Crystal & Space group & System & Functional & Remark & Calculated band gap [eV] & measured \\
\hline
Ti3Mn3IrRh2Sn3 & Imm2 & - & HSE06 & - & 0.87 & - \\
Sc$_{2}$InGaN$_{4}$ & Amm2 & -2.4% uniaxial strain along [100] & HSE06 & - & 2.50 & - \\
monoclinic wolframite-type cupric tungstate & - & +3% biaxial strain in the (010) plane, other dimensions held & HSE06 & not the ground state & 2.94 & unstrained CuWO4 (triclinic, wolframite-related, P-1): band gap = 2.3 eV (300 K, optical absorption) \\
Ti2MoAlN2 & Imm2 & at 8 GPa & LDA & - & 0.00 & - \\
Li3VS3Se & R3m & - & HSE06 & - & 2.89 & - \\
Rb$_{2}$BeO$_{2}$ & I4/mmm & - & GW (G₀W₀@HSE06) & - & 5.35 & - \\
Zr$_{4}$AgIn & P2/m & - & optB88-vdW & - & 0.00 & - \\
ZnSe (zinc monoselenide) & - & +1% uniaxial strain along [110] & HSE12s & - & 2.58 & unstrained ZnSe (F-43m): band gap = 2.7 eV (bulk) \\
Rb$_{4}$I$_{3}$BrF$_{4}$ & Amm2 & - & GW (G₀W₀@r2SCAN) & - & 4.55 & - \\
V2MoRu & P4/mmm & - & HSE06 & - & 0.00 & - \\
layered perovskite strontium pyroniobate & Cmc2$_{1}$ & - & HSE06 & - & 4.14 & band gap = 3.87 eV (layered perovskite, powder, UV-vis diffuse reflectance spectroscopy) \\
BeZnCdTe$_{3}$ & Cc & - & HISS & - & 2.94 & - \\
ordered MgSe$_{0.75}$Te$_{0.25}$ & Cm & +1% uniaxial strain along [010] & PBEsol+D3(BJ)-ATM & - & 1.97 & - \\
KGaSSe & R3m & on the lattice of TlGaSSe & HSE06+D3(BJ) & - & 0.00 & - \\
YSc$_{2}$GaC & P4/mmm & - & HSE06 & - & 0.00 & - \\
Cd$_{5}$In$_{2}$S$_{8}$ & I-4m2 & - & MS0 & - & 1.69 & - \\
ScInSb$_{2}$S$_{6}$ & R3m & -3% biaxial strain in the (0001) plane & rVV10 & - & 0.42 & - \\
Cu$_{5}$AgSi & P4/mmm & on the lattice of Pd5AgSi & HISS & - & 0.00 & - \\
antifluorite dicalcium silicide & - & +1.5% uniaxial strain along [001] & HSE06 & - & 1.01 & unstrained Ca2Si (Pnma): band gap = 0.9 eV (298 K, from conductivity slope or optical absorption edge, not stated which) \\
CdIn2PbO6 & R3 & - & r2SCAN+rVV10 & - & 0.77 & - \\
Sr$_{2}$BiNbO$_{6}$ & R-3 & on the lattice of Ba2BiNbO6 & PBEsol & - & 2.15 & - \\
InAl3N4 & P3m1 & +2.4% biaxial strain in the (0001) plane & HSE06 & - & 2.71 & - \\
Hf$_{3}$SnO$_{8}$ & P-43m & - & HSE12s+SOC & - & 6.35 & - \\
CuCd$_{2}$GaSe$_{4}$ & I-4 & -3.6% biaxial strain in the (110) plane, other dimensions held & DD-r2SCANH & - & 1.47 & - \\
InGaB2N4 & I-42m & at 1.5 GPa & HLE17 & - & 2.32 & - \\
WB$_{2}$ (tungsten diboride) & Pmmn & - & rev-vdW-DF2 & - & 0.00 & WB2 (P63/mmc): band gap = 0 eV (metallic, no gap) \\
Hf$_{2}$ZrSiO$_{8}$ & I-42m & on the lattice of Hf2ZrGeO8 & HISS & - & 6.72 & - \\
W$_{2}$Mo$_{2}$Te$_{5}$SSe$_{2}$ & Pm & - & HSE06 & - & 1.18 & - \\
MoN$_{2}$ (molybdenum dinitride) & P-6m2 & +2.25% biaxial strain in the (0001) plane, other dimensions held & HSE06 & - & 1.19 & - \\
Ca$_{6}$AlPbO$_{2}$ & Fm-3m & - & HSE06 & - & 0.00 & - \\
MnFeSi$_{8}$ & Cmmm & - & HSE06 & - & 0.00 & - \\
Pb$_{2}$ZnSn$_{3}$Se$_{6}$ & C2/m & on the lattice of Pb2CdSn3Se6 & HSE06 & - & 0.69 & - \\